| Compound | Symmetry | Theory | Mean atomic volume [A^3/atom] | experimental value |
|---|---|---|---|---|
| ruthenium ditelluride | P-31m, No. 162 | r2SCAN meta-GGA | 23.5 | RuTe2 (Pnnm): volume = 22.66 Å³/atom (diffraction) |
| CaCu2O4Y | I4/mmm, No. 139 | r2SCAN meta-GGA | 11.7 | - |
| MoRh2Si6Tc3 | P3, No. 143 | r2SCAN meta-GGA | 13.5 | - |
| Cu3K2Se3 | Cmc2_1, No. 36 | r2SCAN+rVV10 | 26.7 | - |
| AsS3Tl3 | R3m, No. 160 | r2SCAN+rVV10 | 26.4 | volume = 26.41 Å³/atom (diffraction) |
| BeRh4Si2 | Pnma, No. 62 | r2SCAN meta-GGA | 12.8 | - |
| Y2Pt2O7 | Fd-3m | r2SCAN meta-GGA | 12.0 | - |
| LiInPb2 | P4/mmm | r2SCAN meta-GGA | 26.2 | - |
| AlCo2Rh3S8 | R-3m, No. 166 | r2SCAN+rVV10 | 16.9 | - |
| As2Cs2O16SnTiW2 | P1, No. 1 | r2SCAN meta-GGA | 18.1 | - |
| Ba3Li2O16P4Zr | P-3, No. 147 | r2SCAN meta-GGA | 14.4 | - |
| Cu2GeTe4Zn | I-42m, No. 121 | r2SCAN meta-GGA | 27.2 | - |
| AsGaNb6 | Pm-3, No. 200 | r2SCAN+rVV10 | 16.9 | - |
| Bi3O7Sn | C222_1, No. 20 | r2SCAN meta-GGA | 14.6 | - |
| Sr3Ca3Pb2O8 | R3m | r2SCAN meta-GGA | 16.1 | - |
| AgCuHgZnBr6 | C2 | r2SCAN+rVV10 | 27.7 | - |